Simulation summary

| crystal | space group | case | lab value | theory | remark | enthalpy of formation [eV atom⁻¹] |
|---|---|---|---|---|---|---|
| CO2 | C2/m, no. 12 | - | - | rVV10 | doubtful: it includes the strain energy of another functional's geometry | -0.8 |
| Sn4As3P | Pm-3m | - | - | PET-OMat-S (machine-learned potential) | - | 0.0 |
| WAu3Ni | C2/c, no. 15 | - | - | N12 | doubtful: it includes the strain energy of another functional's geometry | 0.3 |
| Ti6Co5Fe | Immm, no. 71 | - | - | r2SCAN meta-GGA | - | -0.4 |
| Ba4PtOI2 | P2/m, no. 10 | - | - | r2SCAN meta-GGA | - | -1.8 |
| Heusler MnCo2Si | Fm-3m | - | formation enthalpy -169.6 kJ/mol (powder, 298 K, high-temperature direct synthesis calorimetry) | DFT (PBEsol) | - | -0.5 |
| B2 TiAl | Pm-3m, no. 221 | - | TiAl (P4/mmm): formation enthalpy -75.32 kJ/mol | MACE-MPA-0 (machine-learned potential) | - | -0.3 |
| SnSc2Te4 | I-4m2, no. 119 | - | - | vdW-DF-cx | - | -0.9 |
| AgIrPt4Al8 | P2/m | - | - | rev-vdW-DF2 | - | -0.8 |
| Lu4SnSiS2 | I-4m2, no. 119 | - | - | DFT (PBEsol) | - | -1.3 |
| TiVS2 | P-31m, no. 162 | - | - | r²SCAN-L | doubtful: it includes the strain energy of another functional's geometry | -1.2 |
| α-Ta2C | - | - | formation enthalpy -210 kJ/mol (298.15 K) | PET-MAD-S 1.6 (machine-learned potential) | - | -0.7 |
| Sr2Au6Sn | C2/m, no. 12 | - | - | r2SCAN meta-GGA | - | -0.6 |
| Ti2TaNbCo4Al4 | Cm, no. 8 | - | - | DFT (PBEsol) | - | -0.3 |
| Ga5N2P2As | C2221, no. 20 | - | - | DFT (PBEsol) | doubtful: it relaxed to a cell whose proportions differ from the given one's by over 8% | -0.3 |
| CFN | I4mm, no. 107 | - | - | HSE06+D3(BJ) | doubtful: it includes the strain energy of another functional's geometry | 0.0 |
| CdZnO2 | P3m1, no. 156 | - | - | MACE-MPA-0 (machine-learned potential) | - | -1.3 |
| Nb2Ge | I4/mcm, no. 140 | - | - | BEEF-vdW | doubtful: it includes the strain energy of another functional's geometry | -0.4 |
| CdTaNO2 | P4mm | - | - | r2SCAN meta-GGA | - | -1.6 |
| CaSiN2 | I-42d | - | - | LAK | - | -1.4 |
| Sc3Ga2Al2N7 | R3m, no. 160 | - | - | PET-OMat-S (machine-learned potential) | - | -1.2 |
| Al5GaN5As | P1, no. 1 | - | - | DFT (PBEsol) | - | -0.9 |
| AgHg2InSe2S2 | P1, no. 1 | - | - | rVV10 | doubtful: it includes the strain energy of another functional's geometry | -0.3 |
| Ni5Ag4 | I4/mmm, no. 139 | - | - | DFT (PBEsol) | - | 0.2 |
| MnSnS4 | P2/m, no. 10 | ferromagnetic | - | BEEF-vdW | doubtful: it includes the strain energy of another functional's geometry | -0.5 |
| Y3TaS7 | Cmcm, no. 63 | - | - | r²SCAN-L | doubtful: it includes the strain energy of another functional's geometry | -1.8 |
| CrRh6Sn | P4/mmm, no. 123 | - | - | DFT (PBEsol) | - | -0.2 |
| Ga3PAs2 | C2/m, no. 12 | C2/m ordering, 50% unlike pairs | - | DFT (PBEsol) | - | -0.1 |
| LuAlTa2O8 | P2, no. 3 | - | - | MACE-MPA-0 (machine-learned potential) | - | -3.2 |
| Pt2Cu3Au3 | Pm, no. 6 | Pm ordering, 43% unlike pairs | - | r2SCAN meta-GGA | - | 0.0 |
| PtTiGeSi | P4mm, no. 99 | - | - | TM | - | -0.5 |
| CaMg2Hf9N3 | P-3m1, no. 164 | - | - | HSE06 hybrid DFT | doubtful: it includes the strain energy of another functional's geometry | -0.5 |